Calculated properties

When In6N5P (space group Cm, no. 8) is calculated with GFN1-xTB (tight binding), the lowest zone-center optical phonon frequency (negative if imaginary) is 42.20 1/cm.
We ran PBE on TaRu3C4 (space group Cmmm, no. 65) and found that its formation enthalpy is 0.50 eV/atom.
When NbAl2 (space group P6_422, no. 181) (at p = 4.5 GPa) is calculated with MACE-MPA-0 (machine-learned potential), the atomic volume is 16.5 Å³ per atom.
When NaFeMnO4 (space group Imma, no. 74) is calculated with PBE, the lattice parameter a is 5.934 Å, the cell parameter along the b axis is 6.115 Å, the unit-cell parameter c is 8.779 Å, the density is 4.123 g/cm^3, the mean NN distance is 1.977 Å and the min. Na–1NN distance is 2.151 Å.
We ran PBEsol on Ce3Ga (space group Pm-3m, no. 221) and found that its atomic volume is 23.2 Å³ per atom.
When Ge3Si3N8 (space group R3) (+1.5% uniaxial strain along [0001]) is calculated with PBEsol, the electron band mass is 0.34 m0.
When Mo4S7Se (space group P3m1) (at 2 GPa) is calculated with PBE+D3(BJ), the atomic volume is 17.0 Å³ per atom.
We ran MACE-MPA-0 (machine-learned potential) on Mg10AlAs (space group Amm2, no. 38) and found that its lowest zone-center optical phonon frequency (negative if imaginary) is 35.35 1/cm.
When B2 NbRu (space group Pm-3m, no. 221) is calculated with MACE-MPA-0 (machine-learned potential), the atomic volume is 16.1 Å³ per atom. Experimentally, it has a volume of 16.14 Å³/atom (diffraction).
We ran PBEsol on VCuCl2F (space group P2/m, no. 10) and found that its formation enthalpy is -1.07 eV/atom.
When fcc copper (+1% [111] uniaxial strain) is calculated with PBEsol, the lattice parameter a is 3.568 Å, the density is 9.291 g/cm^3, the mean NN distance is 2.513 Å, the min. Cu–1NN distance is 2.513 Å, the longest Cu–neighbour distance in the first coordination sphere is 2.534 Å and the average lateral strain is -0.249 %. Experimentally, unstrained Cu (fcc, Fm-3m) has a = 3.61 Å (298 K) and a density of 8.92 g/cm³ (298 K).
We ran PET-OMAD-S (machine-learned potential) on zinc silicon nitride (space group P3m1, no. 156) (ε_biax = +1.2% in the (0001) plane) (remark: without LO-TO splitting) and found that its ω_max(Γ) is 1030 1/cm.
When In2GaAs3 (space group Imm2, no. 44) is calculated with r²SCAN, the theoretical VBM–CBM gap is 0.00 eV.
We ran WC on CaLuAl4Ge4 (space group P2/m, no. 10) (cell parameters taken from SrLuAl4Ge4) and found that its electronic density of states near the Fermi level (within about 0.2 eV) is 0.217 states/eV per atom.
When zinc-blende InP (space group F-43m) (-1.2% biaxial strain in the (001) plane) is calculated with Vashishta (force field), the lowest zone-center optical phonon frequency (negative if imaginary) is 327.9 1/cm.
We ran MACE-MPA-0 (machine-learned potential) on Pb3ZrNb2O9 (space group P4mm, no. 99) (uniaxial [001] strain of +1.6%, laterally clamped) and found that its E_strain is 1.785 meV per atom and its σ_uniaxial (tensile > 0) is 2.300 GPa.
We ran PBEsol on Ti2SnMoS8 (space group C2/m, no. 12) and found that its lattice parameter a is 11.40 Å, its cell parameter along the b axis is 6.747 Å, its unit-cell parameter c is 7.305 Å, its density is 3.955 g/cm^3, its mean NN distance is 2.417 Å and its ∠(a, c) of the conventional cell is 122.1 °.
We ran PBEsol on Zn3InAlO6 (space group R3m, no. 160) and found that its atomic volume is 11.9 Å³ per atom.
We ran r²SCAN on GeSi7C7Sn (space group P3m1, no. 156) (uniaxial [0001] strain of +1%, laterally clamped) and found that its electronic density of states near the Fermi level (within about 0.4 eV) is 0.129 states/eV per atom.
When YInGa2O6 (space group P-3m1, no. 164) (ε_biax = -1.5% in the (0001) plane) is calculated with LDA, the electron band mass is 0.29 m0.
We ran RPBE on CrTiNbN3 (space group P-3m1, no. 164) (+3.6% [0001] uniaxial strain) and found that its electronic density of states near the Fermi level (within about 0.4 eV) is 0.460 states/eV per atom, its spin polarisation in the vicinity of the Fermi level is 8.28 % and its largest on-site spin moment is 2.400 μ_B.
When AgLi7O4 (space group Cm, no. 8) is calculated with SevenNet-0 (machine-learned potential), the lowest zone-center optical phonon frequency (negative if imaginary) is 67.26 1/cm.
We ran rVV10 on InB2N3 (space group Fmm2, no. 42) and found that its atomic volume is 11.3 Å³ per atom.
We ran PBE on Al2InN3 (space group P-3m1, no. 164) and found that its theoretical VBM–CBM gap is 2.35 eV.